Calculations on Ag2ZnSnS3Te (space group Cm) ([100]–[010] shear strain: +4.5%) with DFT-HSE06 yield a computed smallest direct gap of 0.959 eV, an energy difference ΔE with respect to the unstrained lattice of 1.431 meV/atom and a τ_shear of 0.407 GPa. With DFT-r2SCAN, we obtain for YIn2Ga2As5 (space group Immm) an E_f of -0.3 eV per atom. With DFT-HSE06, we obtain for Na4GaI5 (space group C2/m) a computed smallest direct gap of 4.026 eV. With DFT-PBEsol, we obtain for Cd2HgS2Te (space group I-4m2) a volume of 28 Å3/atom. With optPBE-vdW, we obtain for Nb5Ir4Pd (space group P4/mmm) a volume of 16 Å3/atom. With DFT-r2SCAN, we obtain for Cd4HgSTe4 (space group R3m) a compression modulus of 43 GPa. With DFT (LDA), we obtain for CaSbO3 (space group C2/m) (on the lattice of SrSbO3) a conduction-band effective mass of 0.49 mₑ. With r2SCANh, we obtain for wurtzite-stannite Cu2HgGeS4 (space group Pmn21) a computed smallest direct gap of 1.067 eV. As measured, it has a band gap of 1.6 eV (high-temperature orthorhombic). With MS-B86bl, we obtain for Ta4Mo3 (space group I4/mmm) a density of states within about 0.2 eV of the Fermi energy of 0.833 states/eV per atom. Calculations on MnCoPt6 (space group P4mm) with DFT-HSE06 (remark: doubtful: it includes the strain energy of another functional's geometry) yield an E_f of -0.5 eV per atom. Calculations on MgZnSe2 (space group P-6m2) (uniaxially strained by +3% along [0001]) with DFT-r2SCAN yield an energy difference ΔE with respect to the unstrained lattice of 2.620 meV/atom and a uniaxial stress (tension positive) of 1.253 GPa. Calculations on Zr2N2BrI (space group Pmm2) with DFT (LDA) yield a computed bandgap energy of 1.2 eV. Calculations on RbLaS2 (space group R-3m) (in the unit cell of RbLaSe2) with DFT-PBEsol yield a mean NN distance of 3.091 Å and a mean S-site bond distance (CN = 3) of 2.945 Å. Calculations on KRhS2 (space group R3m) with DFT-HSE06 yield a computed smallest direct gap of 2.417 eV and a reciprocal of the direction-averaged inverse hole effective mass of 1.349 mₑ. With DFT-r2SCAN, we obtain for Fe3Pt12Cu (space group P4/mmm) (remark: not the ground state) a density of states within about 0.4 eV of the Fermi energy of 0.758 states/eV per atom, a spin polarization near the Fermi level of -14.39 %, a Hill shear modulus of 88.83 GPa, a Young's modulus (Voigt–Reuss–Hill average) of 237.9 GPa, a C11 of 334.7 GPa and a C12 of 198.7 GPa. With MACE-MPA-0 (machine-learned potential), we obtain for Ta4Pt3 (space group P6/mmm) (remark: without LO-TO splitting) a maximum zone-center phonon frequency (no LO-TO splitting) of 221 cm-1. With DFT-PBEsol, we obtain for MoPtPdSi3 (space group P4mm) (pressure: 20 GPa) a computed bandgap energy of 0.0 eV. With DFT-r2SCAN, we obtain for Ba3SrNb2O9 (space group P-3m1) (uniaxially strained by +2.4% along [11-20]) a lattice parameter a of 5.976 Å, a cell parameter along the c axis of 7.560 Å, a theoretical density of 5.810 g/cm3, a mean NN distance of 2.171 Å, a shortest center-to-vertex distance in the Nb coordination polyhedron of 1.889 Å and a longest Nb–X distance (X = first-shell neighbor) of 1.901 Å. Calculations on Pt4Ag3Sn (space group I4/mmm) (under biaxial strain of +1.2% in the (110) plane) with PET-OMAD-S (machine-learned potential) yield an energy difference ΔE with respect to the unstrained lattice of 3.122 meV/atom and an average in-plane stress (tensile positive) of 2.586 GPa. Calculations on La2NiCdO6 (space group R3) (R3 order with 43% unlike pairs) with PBE0 yield a computed bandgap energy of 3.3 eV. With r2SCAN+D3(BJ), we obtain for Al2B4N3As3 (space group Amm2) a theoretical density of 3.481 g/cm3, a mean NN distance of 1.697 Å, a lattice parameter a of 6.668 Å, a b-axis length of 3.158 Å, a cell parameter along the c axis of 16.49 Å and an avg. 1NN shell distance (Al site) of 1.781 Å. Calculations on C3H6Cl6Si3 (space group P-1) (pressure: 0.5 GPa) with HSE06+D3(BJ) (remark: doubtful) yield a conduction-band effective mass of 2.41 mₑ. With optPBE-vdW, we obtain for Mo2PdNiSi2 (space group F-43m) (remark: doubtful: it includes the strain energy of another functional's geometry) an E_f of 0.2 eV per atom. Calculations on Cd5HgS4Se2 (space group P3m1) with Stillinger-Weber (force field) yield a volume of 26 Å3/atom. With DFT-r2SCAN, we obtain for Magnéli phase Ti9O17 a volume of 10 Å3/atom. Experiment gives it a volume of 10.45 Å³/atom (diffraction). Calculations on PdIn6 (space group P4/mmm) with TPSS (remark: doubtful: it includes the strain energy of another functional's geometry) yield an E_f of -0.1 eV per atom. With TASK, we obtain for BeZn2Se2Te (space group P3m1) a conduction-band effective mass of 0.20 mₑ. Calculations on Hf2RuPdP2 (space group Fdd2) with WC yield a computed bandgap energy of 0.9 eV. With PET-OMat-S (machine-learned potential), we obtain for RbCuAg2Se2 (space group C2/m) a compression modulus of 12 GPa. With DFT (LDA), we obtain for RhSn2 (space group Fm-3m) a density of states within about 0.2 eV of the Fermi energy of 0.403 states/eV per atom and an average band velocity magnitude at E_F of 8.174 10⁵ m/s. Calculations on HfZr3Ti3Tl (space group P3m1) with PET-OMAD-S (machine-learned potential) (remark: without LO-TO splitting) yield a maximum zone-center phonon frequency (no LO-TO splitting) of 216 cm-1. Calculations on FeCo2PdN (space group P4/mmm) with PET-OMat-S (machine-learned potential) yield an E_f of -0.1 eV per atom.